DFT results

With HSE06, we obtain for yttrium monoaluminate in Pmc2$_{1}$ an ion-clamped dielectric constant of 3.57, a refraction index of 1.89, a birefringence of 0.042, an optical reflectivity at photon energies below E$_{g}$ of 0.095 and an electronic polarizability α$_{e}$ of 6.02 Å³ per formula unit. Experiment gives YAlO3 (Pnma) a size of the birefringence of 0.017 (single crystal, at 589 nm). Experiment gives YAlO3 (orthorhombic distorted perovskite (Pbnm), Pnma) an electronic permittivity of 3.677 (single crystal, along a, 300 K, spectroscopic ellipsometry). Experiment gives YAlO3 (perovskite) a refractive index of 1.94 (emission peak 347 nm).
Calculations on holes in Ba4AgAuO6 in Cmcm with HSE06 + SOC yield a highest power factor normalised by the relaxation time at 300 K of 7.8 ×10¹⁰ W/(m K² s), a highest power factor normalised by the relaxation time at 600 K of 19 ×10¹⁰ W/(m K² s) and a highest power factor normalised by the relaxation time at 900 K of 30 ×10¹⁰ W/(m K² s).
With r2SCAN and r2SCAN+rVV10, we obtain for Ag$_{3}$TaTe$_{2}$Se$_{2}$ in Cmm2 a static ε$_{r}$ of 6.4.
Calculations on LiAgMnI4 in I-4 with r2SCAN+U+rVV10 yield a root-mean-square displacement of Li along one axis at 0 K of 0.101 angstrom, a root-mean-square displacement of Ag along one axis at 0 K of 0.060 angstrom, a root-mean-square displacement of Mn along one axis at 0 K of 0.058 angstrom and a root-mean-square displacement of I along one axis at 0 K of 0.052 angstrom.
Calculations on Li$_{4}$TeO$_{5}$ in P$\bar{1}$ with r²SCAN yield a static ε$_{r}$ of 16.9.
With r2SCAN + SOC, we obtain for CB electrons in cadmium diarsenide in I4$_{1}$22 (remark: The undoped crystal's own electrons and holes change the coefficient by 10 μV/K or more up to 10¹⁸ per cm³ at 900 K, and the second set's often at heavier doping and lower temperature too. Those values hang on the gap, and on giving electrons and holes the same relaxation time. r2SCAN usually makes a gap too narrow. HSE06 gives these bands a gap of 0.93 eV) a highest power factor normalised by the relaxation time at 300 K of 4.9 ×10¹⁰ W/(m K² s), a highest power factor normalised by the relaxation time at 600 K of 15 ×10¹⁰ W/(m K² s) and a highest power factor normalised by the relaxation time at 900 K of 28 ×10¹⁰ W/(m K² s).
Calculations on MgGeTeO6 in P-31c with r²SCAN yield a constant-volume specific heat (Cv, 298 K) of 0.489 kJ/(kg K).
Calculations on CB electrons in CaAg$_{2}$PdF$_{6}$ in C2/m with r2SCAN + SOC (remark: The undoped crystal's own electrons and holes change the coefficient by 10 μV/K or more up to 10¹⁸ per cm³ at 900 K, and the second set's often at heavier doping and lower temperature too. Those values hang on the gap, and on giving electrons and holes the same relaxation time. r2SCAN usually makes a gap too narrow. HSE06 gives these bands a gap of 3.35 eV; The electrons are so heavy that they may hop rather than move in bands, which the calculation assumes) yield a thermopower at 600 K for a doping level of 1e+18 cm⁻³ of -830 uV/K, a thermopower at 600 K for a doping level of 1e+19 cm⁻³ of -631 uV/K, a thermopower at 600 K for a doping level of 1e+20 cm⁻³ of -432 uV/K and a thermopower at 600 K for a doping level of 1e+21 cm⁻³ of -229 uV/K.
Calculations on Li2GeO3 in Cmc21 (at 600 K) with r²SCAN yield an a-axis κ$_{ph}$ within one 100 nm crystallite of 3.3 W m-1 K-1, a grain-interior phonon thermal conductivity parallel to b at 100 nm grain size of 4.2 W m-1 K-1 and a single-grain lattice thermal conductivity κ$_{l}$ (c axis, 100 nm grain) of 6.2 W m-1 K-1.
With r²SCAN, we obtain for K$_{2}$Ag$_{4}$S$_{3}$ in C2/m (remark: without LO-TO splitting) a top zone-centre optical mode of 260 cm-1.
With r²SCAN, we obtain for CaLaAgF$_{6}$ in P3 a u$_{rms}$ of Ag along c at 298 K of 0.464 angstrom, a root mean square atomic displacement (Ag, ⊥ c, 298 K) of 0.100 angstrom, a u$_{rms}$ of Ca along c at 298 K of 0.085 angstrom, a root mean square atomic displacement (Ca, ⊥ c, 298 K) of 0.094 angstrom, a u$_{rms}$ of La along c at 298 K of 0.069 angstrom and a root mean square atomic displacement (La, ⊥ c, 298 K) of 0.082 angstrom.
With r2SCAN + SOC, we obtain for CB electrons in HgC$_{4}$N$_{2}$H$_{4}$Br$_{2}$ in C2/m a thermopower at 300 K for a doping level of 1e+18 cm⁻³ of -564 uV/K, a thermopower at 300 K for a doping level of 1e+19 cm⁻³ of -367 uV/K, a thermopower at 300 K for a doping level of 1e+20 cm⁻³ of -181 uV/K and a thermopower at 300 K for a doping level of 1e+21 cm⁻³ of -52 uV/K.
With HSE06 + SOC, we obtain for holes in Al2O3 in Pna21 (remark: The holes are so heavy that they may hop rather than move in bands, which the calculation assumes) a thermopower at 900 K for a doping level of 1e+18 cm⁻³ of 860 uV/K, a thermopower at 900 K for a doping level of 1e+19 cm⁻³ of 662 uV/K, a thermopower at 900 K for a doping level of 1e+20 cm⁻³ of 463 uV/K and a thermopower at 900 K for a doping level of 1e+21 cm⁻³ of 264 uV/K.
Calculations on mobile holes (h⁺) in La$_{6}$MgSn$_{2}$S$_{14}$ in P3 with r2SCAN + SOC yield a highest power factor normalised by the relaxation time at 300 K of 4.4 ×10¹⁰ W/(m K² s), a highest power factor normalised by the relaxation time at 600 K of 11 ×10¹⁰ W/(m K² s) and a highest power factor normalised by the relaxation time at 900 K of 16 ×10¹⁰ W/(m K² s).
With r²SCAN, we obtain for K$_{2}$SrBe$_{2}$F$_{8}$ in R$\bar{3}$m (remark: has imaginary modes) an ion-clamped dielectric constant of 2.02, a refraction index of 1.42, a birefringence of 0.006, an optical reflectivity at photon energies below E$_{g}$ of 0.030, an electronic polarizability α$_{e}$ of 10.3 Å³ per formula unit and a frequency of the highest polar LO mode of 907 cm-1.
With HSE06 + SOC, we obtain for RhSbP in P21/c an intrinsic conductivity normalised by the relaxation time τ at 600 K of 0.0097 ×10¹⁸ per Ω m s and an intrinsic conductivity normalised by the relaxation time τ at 900 K of 0.21 ×10¹⁸ per Ω m s.
Calculations on D023 hafnium trialuminide in I4/mmm with r2SCAN + SOC (remark: The undoped crystal's own electrons and holes change the coefficient by 10 μV/K or more up to 10²¹ per cm³ at 300 K, up to 10²¹ at 600 K and up to 10²¹ at 900 K, and the second set's often at heavier doping and lower temperature too. Those values, of which some even have their sign reversed, hang on the overlap, and on giving electrons and holes the same relaxation time) yield an intrinsic carrier conc. (T = 300 K) of 4.5e+21 cm^-3, an intrinsic carrier conc. (T = 600 K) of 4.5e+21 cm^-3 and an intrinsic carrier conc. (T = 900 K) of 4.5e+21 cm^-3.
With r²SCAN, we obtain for PrPdZn in P$\bar{6}$2m a percentage change in lattice constant a for a volume change of 1% of 0.38 and a % change in c per 1% change in cell volume of 0.25.
Calculations on MgMnSbO$_{6}$ in P$\bar{3}$1c with r2SCAN+U (remark: without LO-TO splitting) yield a top zone-centre optical mode of 668 cm-1.
With r²SCAN, we obtain for scheelite-type strontium molybdate(VI) in I4$_{1}$/a a Fröhlich α (electrons) of 5.25, an electron-polaron binding energy E$_{b}$ of 277 meV, a hole polaron coupling constant (Froehlich alpha) of 5.79 and an average LO phonon energy of 48 meV.
With r²SCAN, we obtain for Sr$_{2}$CuCrO$_{3}$S in P4/nmm (300 K) a wavenumber below which modes carry 50% of the heat in a polycrystal with 100 nm grains of 111 cm-1 and a wavenumber below which modes carry 90% of the heat in a polycrystal with 100 nm grains of 380 cm-1.
Calculations on Mg$_{4}$Se$_{3}$S in Pm$\bar{3}$m with r²SCAN yield a ν of the strongest IR band of 197 cm-1, a band strength A of the most intense IR absorption of 1564 km/mol, a total intensity of the IR-active modes of 3942 km/mol and a frequency of the highest polar LO mode of 338 cm-1.
With r2SCAN + SOC, we obtain for mobile holes (h⁺) in SrGe$_{2}$O$_{5}$ in P$\bar{1}$ a thermopower at 900 K for a doping level of 1e+18 cm⁻³ of 806 uV/K, a thermopower at 900 K for a doping level of 1e+19 cm⁻³ of 608 uV/K, a thermopower at 900 K for a doping level of 1e+20 cm⁻³ of 409 uV/K and a thermopower at 900 K for a doping level of 1e+21 cm⁻³ of 209 uV/K.
Calculations on patrónite (vanadium tetrasulphide) with r2SCAN+rVV10 yield a root-mean-square displacement of V along one axis at 0 K of 0.044 angstrom and a root-mean-square displacement of S along one axis at 0 K of 0.056 angstrom.